Simulation summary

1. CuPt-ordered In2PAs in R3m, +2% biaxial strain in the (0001) plane: GFN1-xTB (tight binding) (remark: without LO-TO splitting) highest phonon wavenumber at q = 0 (without LO–TO splitting) 318 cm^-1
2. rock-salt zirconium(III) nitride in Fm-3m: r²SCAN (remark: without LO-TO splitting) highest phonon wavenumber at q = 0 (without LO–TO splitting) 488 cm^-1
3. Cd3Mg3S5Se in P3m1: MACE-MPA-0 (machine-learned potential) (remark: without LO-TO splitting) highest phonon wavenumber at q = 0 (without LO–TO splitting) 361 cm^-1
4. Cd2HfSnO6 in R3: SevenNet-0 (machine-learned potential) (remark: without LO-TO splitting) highest phonon wavenumber at q = 0 (without LO–TO splitting) 690 cm^-1
5. W3Re in Immm: GGA-PBEsol (remark: without LO-TO splitting) highest phonon wavenumber at q = 0 (without LO–TO splitting) 216 cm^-1
6. LiYNCl in R3m: PBE+D3(BJ) (remark: without LO-TO splitting) highest phonon wavenumber at q = 0 (without LO–TO splitting) 459 cm^-1
7. Ru3Rh in P-6m2, under biaxial strain of -0.5% in the (0001) plane: GGA-PBE (remark: without LO-TO splitting) highest phonon wavenumber at q = 0 (without LO–TO splitting) 256 cm^-1
8. 4H-carborundum in P63mc, [11-20] axis strained uniaxially by +1%: GFN1-xTB (tight binding) (remark: without LO-TO splitting) highest phonon wavenumber at q = 0 (without LO–TO splitting) 756 cm^-1 [measured: unstrained SiC (3-layer polytype, F-43m): highest zone-centre phonon = 795 cm⁻¹ (Raman)]
9. PbZnS2 in P3m1, keeping the HgZnS2 lattice: PET-MAD-S 1.6 (machine-learned potential) (remark: without LO-TO splitting) highest phonon wavenumber at q = 0 (without LO–TO splitting) 383 cm^-1
10. InGa3As2Sb2 in P3m1, under biaxial strain of +0.8% in the (0001) plane: PET-MAD-S 1.6 (machine-learned potential) (remark: without LO-TO splitting) highest phonon wavenumber at q = 0 (without LO–TO splitting) 250 cm^-1
11. Sr2ZrNbO6 in P4/mmm: SevenNet-l3i5 (machine-learned potential) (remark: without LO-TO splitting) highest phonon wavenumber at q = 0 (without LO–TO splitting) 735 cm^-1
12. AlB2N3 in P3m1: GGA-PBEsol (remark: without LO-TO splitting) highest phonon wavenumber at q = 0 (without LO–TO splitting) 1221 cm^-1
13. GeSnS4, sheet: PBE+D3(BJ) (remark: without LO-TO splitting) highest phonon wavenumber at q = 0 (without LO–TO splitting) 376 cm^-1
14. InAlN2 in P3m1: PET-OMAD-S (machine-learned potential) (remark: without LO-TO splitting) highest phonon wavenumber at q = 0 (without LO–TO splitting) 702 cm^-1
15. InGa6N2Sb5 in R3m: SevenNet-l3i5 (machine-learned potential) (remark: without LO-TO splitting) highest phonon wavenumber at q = 0 (without LO–TO splitting) 615 cm^-1
16. La2O2Se in P-3m1, +1% biaxial strain in the (10-10) plane, other dimensions held: GGA-PBEsol (remark: without LO-TO splitting) highest phonon wavenumber at q = 0 (without LO–TO splitting) 380 cm^-1
17. Ta2CN in P-6m2, uniaxial strain ∥ [0001]: +2.4%, transverse dimensions constant: SevenNet-0 (machine-learned potential) (remark: without LO-TO splitting) highest phonon wavenumber at q = 0 (without LO–TO splitting) 572 cm^-1
18. Cu4ClI3 in Cm: PET-MAD-S 1.6 (machine-learned potential) (remark: without LO-TO splitting) highest phonon wavenumber at q = 0 (without LO–TO splitting) 207 cm^-1
19. MgZnO2 in Pmn21, [010] axis strained uniaxially by -3%: rigid-ion Morse (force field) (remark: without LO-TO splitting) highest phonon wavenumber at q = 0 (without LO–TO splitting) 653 cm^-1
20. SrZn2P2 in P-3m1, +4.5% shear strain between [11-20] and [0001]: GGA-PBEsol (remark: without LO-TO splitting) highest phonon wavenumber at q = 0 (without LO–TO splitting) 297 cm^-1 [measured: SrZn2P2 (P-3m1): highest zone-centre phonon = 313 cm⁻¹ (film, Raman)]
21. WMoS4, free-standing 2D crystal: GFN1-xTB (tight binding) (remark: without LO-TO splitting) highest phonon wavenumber at q = 0 (without LO–TO splitting) 433 cm^-1
22. PbSe (lead monoselenide), free-standing 2D crystal, in-plane strain: +2.4%, biaxial: GGA-PBEsol (remark: without LO-TO splitting) highest phonon wavenumber at q = 0 (without LO–TO splitting) 179 cm^-1
23. SiGe in R-3m, +2% (0001) biaxial strain, out-of-plane dimension fixed: GFN1-xTB (tight binding) (remark: without LO-TO splitting) highest phonon wavenumber at q = 0 (without LO–TO splitting) 391 cm^-1 [measured: Si0.5Ge0.5 (diamond-type random alloy, Fd-3m): highest zone-centre phonon = 490 cm⁻¹ (film, 300 K, Raman scattering)]
24. LiHgP in F-43m, +1% biaxial strain in the (111) plane: GGA-PBE (remark: doubtful: the k-mesh, or the interpolation on it, may be too coarse; without LO-TO splitting) highest phonon wavenumber at q = 0 (without LO–TO splitting) 240 cm^-1